O6Pb2TiZr (P4mm), (001) plane strained biaxially by -1.2% by HSE06 => calculated energy gap 2.98 eV
CdO6Si2Zn (Cm), (010) plane strained biaxially by +1.5% by PET-OMat-S (machine-learned potential) => average volume per atom 10.2 Å3/atom
Ge2NiTi (Pmn2_1) by PBE => mean density of states in a window of roughly ±0.2 eV centred on E_F 0.485 states/eV per atom
As4GaIn3 (Pm), with the lattice vectors of In3GaP4 by PBE (remark: doubtful: the gap is so narrow that the bands may be crossed or inverted) => calculated energy gap 0.08 eV; vs measured: unstrained In0.75Ga0.25As (alloy, F-43m): band gap = 0.57 eV (12 K, band-to-band photoluminescence peak)
CGe3Pb2Si2 (Pm), with the lattice vectors of Sn2Si2CGe3 by PBEsol => mean density of states in a window of roughly ±0.2 eV centred on E_F 0.113 states/eV per atom
MnVAsP (P3m1), at 4.5 GPa by optB86b-vdW => calculated energy gap 0.00 eV
Nb3V3Sn2 (R32), +1.6% biaxial strain in the (0001) plane by WC => mean density of states in a window of roughly ±0.2 eV centred on E_F 1.271 states/eV per atom, strain energy 4.565 meV/atom, average in-plane stress (σ_xx + σ_yy)/2 (tensile > 0) 3.046 GPa
Ag3Co3Ga2 (Pmmm) by PBE => net magnetic moment μ 0.50 μ_B/atom
In (I4/mmm) by PBE (remark: doubtful) => In-site bond length averaged over the 6 nearest neighbours 3.295 angstrom
GePbSn2 (Pmm2) by PBEsol => distance from tin to the furthest atom in its first coordination sphere 2.875 angstrom
GeSb2Se4, sheet, +2.4% biaxial strain in its plane by LDA (remark: doubtful) => work function 5.99 eV
C3GePb4 (P6_3mc) by PBEsol (remark: doubtful: it includes the strain energy of another functional's geometry) => formation energy per atom 1.25 eV atom⁻¹
Hf3S4Se2 (P-1) by LDA (remark: doubtful: it includes the strain energy of another functional's geometry) => formation energy per atom -1.57 eV atom⁻¹
CdSSeSn (Pmm2) by PW91 (remark: doubtful) => average electron effective mass 0.33 m_0
Cl4CuHg (P-4m2) by PBE+D3(BJ) (remark: doubtful) => unit cell dimension a 4.057 angstrom, lattice parameter c 9.297 angstrom
defect chalcopyrite CdGa2Se4, (001) plane strained biaxially by +1.5% by HSE06 => calculated energy gap 2.39 eV; vs measured: unstrained CdGa2Se4 (defect chalcopyrite, I-4): band gap = 2.43 eV (298 K)
Fe3Mn2Pt3 (Pmm2) by LDA (remark: doubtful) => average volume per atom 12.1 Å3/atom
GeSn3 (P-4m2) by PBE => lowest optical-branch frequency at the BZ center (negative for an imaginary mode) 42.18 1/cm
Co2LaP2 (I4/mmm), with the lattice vectors of LaCo2B2 by PBE => mean density of states in a window of roughly ±0.2 eV centred on E_F 0.784 states/eV per atom
BrCl3Li4 (C2/m), (001) plane strained biaxially by -1.5% by MACE-MPA-0 (machine-learned potential) => average volume per atom 17.9 Å3/atom
LaO8ScTa2 (Cm), ε_[001] = +1.5%, uniaxial by PBEsol => distance from tantalum to the furthest atom in its first coordination sphere 2.156 angstrom, avg. transverse strain ε_T -0.298 %
K2TaNbO6 (R3m) by PBEsol => density 5.841 g/cm³, mean distance to the closest neighbouring atom 2.108 angstrom, unit cell dimension a 5.646 angstrom, lattice parameter c 13.84 angstrom, K-site bond length averaged over the 6 nearest neighbours 2.801 angstrom
CdPbSSe (R3m), on the lattice of MgPbSSe by revPBE => calculated minimum direct band gap 1.073 eV
AlAsGaSb (R3m) by LDA => C33 128.9 GPa, C44 33.17 GPa